DFT results

GGA-PBEsol gives CdPb3SSe3 in Immm (Imm2 ordering, 42% unlike pairs) a volume of 26.2 Å³ per atom.

r²SCAN gives ZrVMoGa4 in I-4m2 a volume of 15.7 Å³ per atom.

PET-OMAD-S (machine-learned potential) gives Zr4NiPt3Ge4 in Pm (+1.5% uniaxial strain along [010]) a volume of 16.5 Å³ per atom.

HSE06 predicts that the samarium nickel ruthenium germanide SmNiRuGe2 in I-4m2 (remark: doubtful: the cell isn't fully relaxed) has a volume of 17.9 Å³ per atom.

SCAN predicts that the cobalt bismuth oxide CoBiO3 in Pm-3m has a volume of 10.6 Å³ per atom.

GGA-PBEsol gives Rb2CuAuCl2Br4 in I4/mmm a volume of 29.0 Å³ per atom.

GGA-PBEsol gives In2Al6AsPSb6 in Cm ((001)-plane biaxial strain: -1.5%) a volume of 27.9 Å³ per atom.

LDA gives the bismuth indium sulfide Bi3InS6 in R3m a volume of 23.7 Å³ per atom.

GFN1-xTB (tight binding) predicts that SiGeC2 in P3m1 (under 4 GPa) has a volume of 11.5 Å³ per atom.

MS-B86bl gives Ta2Pb in I4/mmm a volume of 19.6 Å³ per atom.

LAK predicts that the potassium strontium phosphide KSrP in P4/nmm has a volume of 35.8 Å³ per atom.

SG4 predicts that Zr4GaPbC2 in P-6m2 has a volume of 17.4 Å³ per atom.

GGA-PBEsol predicts that antimony sulfide in R-3c (remark: doubtful: it relaxed to a cell whose proportions differ from the given one's by over 8%) has a volume of 26.0 Å³ per atom. In the lab, Sb2S3 (Pnma) shows a volume of 24.37 Å³/atom (diffraction).

GGA-PBEsol gives the indium aluminum phosphide In2Al3P5 in R3m ((10-10)-plane biaxial strain: -0.75%) a volume of 22.1 Å³ per atom.

r²SCAN gives Mg3P2O8 in Cmce (+2% biaxial strain in the (001) plane) a volume of 10.0 Å³ per atom. In experiments on unstrained Mg3P2O8 (P21/c), the volume is 12.24 Å³/atom (296 K, diffraction).

GFN1-xTB (tight binding) gives In4NPAs2 in P-4m2 a volume of 24.2 Å³ per atom.